| Formula | Space group | Case | Theory | Theoretical energy band gap [eV] | experiment |
|---|---|---|---|---|---|
| LuInO3 | R3c | on the lattice of LuBiO3 | PBEsol | 1.6 | - |
| cubic antiperovskite Ca3GeO | - | +3% biaxial strain in the (001) plane, other dimensions held | HSE06 | 0.4 | unstrained Ca3GeO (Imma): band gap 0.8 eV (powder, diffuse reflectance) |